At the rev-vdW-DF2 level, HgPNI$_2$ (Amm2) shows a unit-cell edge length a of 4.005 angstrom, a b-axis lattice constant of 11.05 angstrom, a c-axis length of 7.111 angstrom, a D$_{calc}$ of 5.270 g/cc and an average nearest-neighbor distance ⟨d$_{NN}$⟩ of 2.243 angstrom.

According to MACE-MPA-0 (machine-learned potential), WVO$_4$ (Cmmm) (under uniaxial strain of -1.2% in the [100] direction) (remark: doubtful: it relaxed to a cell whose proportions differ from the given one's by over 8%) has a strain-induced change in total energy of 1.808 meV atom⁻¹ and a σ$_{uniaxial}$ (tensile > 0) of -4.179 GPa.

At the vdW-DF-cx level, LuScSi$_2$O$_7$ (C2) ((001)-plane biaxial strain: -3%) shows an electron band mass of 2.07 m0.

According to PBEsol, Ba$_2$ScNbO$_6$ (P4/mmm) has a calculated band gap E$_g$ of 0.6 eV.

At the PBE level, TaSbSe$_5$ (I4mm) shows a near-Fermi-level density of states (DOS, window half-width ≈ 0.2 eV) of 0.433 states/eV per atom.

According to PBE+D3(BJ), tetradymite-type Sb$_2$SeTe$_2$ (R$\bar{3}$m) ((0001)-plane biaxial strain: +0.8%) has a strain perpendicular to the (0001) plane of -0.784 %.

According to SevenNet-l3i5 (machine-learned potential), TiScO$_3$ (R3c) has a Hill shear modulus of 61.32 GPa, a Young's modulus (Voigt–Reuss–Hill average) of 165.6 GPa, a second-order elastic constant C$_{11}$ of 277.5 GPa, a second-order elastic constant C$_{12}$ of 158.2 GPa, a second-order elastic constant C$_{13}$ of 138.1 GPa and a second-order elastic constant C$_{33}$ of 246.3 GPa.

According to PET-OMAD-S (machine-learned potential), W$_2$MoSi$_6$ (C2/m) ((001)-plane biaxial strain: -1.5%) has a volume per atom of 13 Å3/atom.

According to PBE+D3(BJ), SbScSeTe2 (R3m) has a D$_{calc}$ of 5.997 g/cc, an average nearest-neighbor distance ⟨d$_{NN}$⟩ of 2.861 angstrom, a unit-cell edge length a of 4.056 angstrom, a c-axis length of 29.21 angstrom and an average distance from the Sc site to its 6 nearest neighbors of 2.829 angstrom.

According to LDA, CuCrTe2 (P-4m2) has a magnetization M of 0.8 μB/atom.

At the PBEsol level, CoNi2Cu (P2/m) (-1.6% uniaxial strain along [010]) shows a near-Fermi-level density of states (DOS, window half-width ≈ 0.2 eV) of 1.298 states/eV per atom, a mean Fermi speed of 2.413 10⁵ m/s, an electron spin polarization in an energy window around E$_F$ of -71.35 %, a maximum spin magnetic moment on a single atom of 1.628 Bohr magnetons, a strain-induced change in total energy of 2.619 meV atom⁻¹ and a σ$_{uniaxial}$ (tensile > 0) of -4.998 GPa.

According to revPBE+D3(BJ), B1 RbBr has a volume per atom of 42 Å3/atom. Measurements on it find a volume of 40.65 Å³/atom (diffraction).

At the HSE06@PBE level, zincblende MgTe shows a calculated min. direct gap of 3.088 eV. Experiment gives it a band gap of 3.6 eV.

At the PET-OMat-S (machine-learned potential) level, CuMnSe$_2$ (P3m1) (remark: without LO-TO splitting) shows a highest phonon wavenumber at q = 0 (without LO–TO splitting) of 247 cm-1.

At the PBEsol level, PtTe2 (P-3m1) (-0.5% biaxial strain in the (10-10) plane) shows a near-Fermi-level density of states (DOS, window half-width ≈ 0.2 eV) of 0.390 states/eV per atom, a mean Fermi speed of 5.632 10⁵ m/s, a strain-induced change in total energy of 0.426 meV atom⁻¹ and a mean in-plane stress σ$_∥$ (positive = tensile) of -0.574 GPa.

According to LAK, Mg$_4$ReN$_4$ (P$\bar{4}$3m) has a magnetization M of 0.0 μB/atom.

At the PBEsol level, MgCd$_2$SeTe$_2$ (P3m1) (remark: doubtful) shows an average high-frequency dielectric constant of 7.516 and a directionally averaged long-wavelength refractive index of 2.741.

At the PET-OMat-S (machine-learned potential) level, ScIn$_3$O$_6$ (R3) shows an incompressibility of 154 GPa.

At the PBEsol level, Ga3AlAs4 (P3m1) (-1.5% uniaxial strain along [0001]) shows a volume per atom of 23 Å3/atom.

According to GFN1-xTB (tight binding), GeSi$_7$ (P3m1) has a volume per atom of 22 Å3/atom.

At the PBEsol+D3(BJ) level, InGa$_2$PSb$_2$ (Imm2) (under uniaxial strain of +0.8% in the [100] direction) shows a calculated band gap E$_g$ of 0.0 eV.

At the PBEsol level, Hg$_2$F (P$\bar{3}$m1) (keeping the Ag$_2$F lattice) shows an average nearest-neighbor distance ⟨d$_{NN}$⟩ of 2.419 angstrom and an average distance from the Hg site to its 3 nearest neighbors of 2.419 angstrom.

At the PW91 level, CdNiO2 (Fd-3m) (remark: doubtful: it includes the strain energy of another functional's geometry) shows a formation enthalpy of -0.8 eV per atom.

At the PET-OMat-S (machine-learned potential) level, HfVAsP (Imm2) shows a formation enthalpy of -0.7 eV per atom.

According to PBE+D4, BaCuGaP$_2$ (I$\bar{4}$m2) ([100], [001] shear strain component = +3.38%) has a calculated band gap E$_g$ of 0.0 eV.

According to PET-OMat-S (machine-learned potential), Pb4ZnSe5 (I4/mmm) has a softest optical mode frequency at q = 0 (negative if unstable) of -113.9 cm-1.

According to rev-vdW-DF2, PbMn$_2$GeO$_6$ (P4mm) has a D$_{calc}$ of 6.822 g/cc, an average nearest-neighbor distance ⟨d$_{NN}$⟩ of 1.930 angstrom, a unit-cell edge length a of 3.722 angstrom, a c-axis length of 8.533 angstrom and a d$_{avg}$ (Mn site to first-shell neighbours) of 1.844 angstrom.

According to r2SCAN, MnFePt$_6$ (P4/mmm) has a near-Fermi-level density of states (DOS, window half-width ≈ 0.2 eV) of 0.538 states/eV per atom, an electron spin polarization in an energy window around E$_F$ of 10.39 % and a maximum spin magnetic moment on a single atom of 4.198 Bohr magnetons.

At the rigid-ion Morse (force field) level, SnGeO$_4$ (Cmmm) ((001)-plane biaxial strain: -1%) shows a softest optical mode frequency at q = 0 (negative if unstable) of 164.5 cm-1.

At the PBE level, Ti$_2$Cr$_2$Ni$_4$Si$_7$ (I4/mmm) shows a magnetization M of 0.0 μB/atom.

At the optB88-vdW level, a sheet of WTiSe4 shows a work function φ of 5.7 eV.

According to PBEsol, Fe$_2$Co$_6$NiSi$_3$ (I4/mmm) has a volume per atom of 11 Å3/atom.